First-principles data

formula & symmetry & case & theory & result & observed \\
\hline
AlB$_{2}$N$_{3}$ & P6$_{3}$mc & (0001) plane strained biaxially by -1% & r²SCAN & volume 7.3 Å³/atom & - \\
ZrS & P4/nmm & (001) plane strained biaxially by +1% & HSE03 & volume 17.8 Å³/atom & unstrained ZrS (P4/nmm): volume = 19.88 Å³/atom (diffraction) \\
CaS$_{3}$ & P$\bar{4}$2$_{1}$m & - & optB88-vdW & hole mass (harmonic mean over directions) 1.254 m_e & - \\
BaCa$_{2}$MgO & P4/mmm & - & WC & elastic constant C33 70.59 GPa; elastic constant C44 27.67 GPa; Poisson's ratio (Hill average) 0.257; longitudinal speed of sound in a polycrystal 4.685 km/s; transverse speed of sound in a polycrystal 2.679 km/s; elastic Debye temperature 297.2 K & - \\